First-principles data

orthorhombic SnHgSeTe (space group Pmc2₁); rVV10; calculated bandgap 0.00 eV
monoclinic AsSI (arsenic sulfoiodide) (space group P2₁/m), on the lattice of AsSBr; HSE06+D3; calculated bandgap 1.79 eV
chalcostibite copper antimony disulphide (space group Pnma), +1% uniaxial strain along [001]; GW (G0W0@r2SCAN); calculated bandgap 1.17 eV [experimental value: unstrained CuSbS2 (Pnma): band gap 1.5 eV (approximate)]
monoclinic Sr₂CaIn₃Bi₆ (space group C2/m), +4.5% shear strain between [001] and [010]; hybrid DFT (HSE06); calculated bandgap 0.00 eV
Hf2SiC (space group P63/mmc), on the lattice of Hf2SiN; hybrid DFT (HSE06); calculated bandgap 0.00 eV
monoclinic HgMoO₄ (mercuric molybdate) (space group C2/c), +1.6% uniaxial strain along [100]; mTASK; calculated bandgap 2.96 eV
tetragonal CaMn₂Sn₂ (space group I4/mmm), on the lattice of BaMn2Sn2; hybrid DFT (HSE06); calculated bandgap 0.00 eV
rhombohedral Al₂PAs (space group R3̄m); hybrid DFT (HSE06); calculated bandgap 0.96 eV
NbMo2C (space group Cmcm), on the lattice of NbV2C; HSE12s; calculated bandgap 0.00 eV
La3Cd2 (space group I4/mmm); hybrid DFT (HSE06); calculated bandgap 0.00 eV
trigonal BaZnAsH (space group P3m1); DSH; calculated bandgap 1.94 eV
ZnIn3SbTe4 (space group P1); hybrid DFT (HSE06); calculated bandgap 1.50 eV
tetragonal ZnCl₂ (zinc dichloride) (space group P4₂/nmc); rSCAN; calculated bandgap 4.46 eV
monoclinic LaBS₃ (space group C2/m); B3LYP+SOC; calculated bandgap 3.34 eV [experimental value: LaBS3 (Pna21): band gap 3.18 eV]
orthorhombic Li₂MgCdBiSb (space group Pmm2); DFT (r2SCAN); calculated bandgap 0.78 eV
orthorhombic HfMoGe (space group Pnma), +0.5% biaxial strain in the (010) plane; HISS; calculated bandgap 0.00 eV